First-principles data

At the DFT-PBEsol level, In$_{2}$AlAsSb$_{2}$(11-20) [P3m1] (t$_{film}$ = 4.5 Å) shows an ionisation energy of 5.0 eV.
According to vdW-DF-cx, TaVO$_{5}$(010) [P2$_{1}$/m] (t$_{film}$ = 7.4 Å) (remark: doubtful: it includes the strain energy of another functional's geometry) has a surface energy σ of 0.7 J/m2.
According to DFT (LDA), CuAu-type MgIn(110) (t$_{film}$ = 11.6 Å) has a surface energy σ of 0.7 J/m2.
According to DFT-PBEsol, MoMn [Cmmm] has a formation energy per atom of 0.1 eV atom⁻¹.
According to PBEsol+D3(BJ), CuZnO$_{2}$(110) [Pmma] (t$_{film}$ = 7.9 Å) (remark: doubtful: it includes the strain energy of another functional's geometry) has a surface energy σ of 1.1 J/m2.
According to DFT-PBEsol, a (110) slab of triiron silicide (Fe$_{3}$Si) [Fm-3m] (t$_{film}$ = 4.0 Å) (remark: doubtful: it includes the strain energy of another functional's geometry) has a surface energy σ of 2.6 J/m2.
According to DFT-PBE, PtNiGe$_{2}$ [Pmc2$_{1}$] has a D(E) averaged from about 0.2 eV below to about 0.2 eV above E$_{F}$ of 0.283 states/eV per atom.
At the DFT-PBE level, a 2D sheet of platinum disulphide (PtS$_{2}$) [P-3m1] (1-layer slab) shows a theoretical band gap of 1.8 eV. Experiment gives PtS2 (1T layered, P-3m1) a band gap of 1.03 eV (few layers, film, 3.8 nm, 77 K, STS).
According to DFT (r2SCAN), Nb substituting for Hf (site 2 of 2) in Hf2Zr3TaN6 [P3m1] (16.7% Nb) has a D(E) averaged from about 0.4 eV below to about 0.4 eV above E$_{F}$ of 0.306 states/eV per atom.
At the DFT-PBEsol level, neutral aluminum on the phosphorus site (Al$_\text{P}$) (site 1 of 4) in In$_{4}$AlAsP$_{4}$ [Cm] (vs. pure elements, 30 atoms/cell) (remark: doubtful) shows a formation enthalpy of 3.1 eV.
At the PET-OMat-S (machine-learned potential) level, RuCoNi$_{2}$PtAl$_{5}$ [Amm2] shows a K$_{0}$ of 172 GPa.
At the r2SCAN+rVV10 level, a neutral Sc vacancy (site 2 of 2) in Sc2InAlN4 [Cm] (32-atom cell, from the pure elements) (remark: doubtful: it includes the strain energy of another functional's geometry) shows a formation enthalpy of 10.0 eV.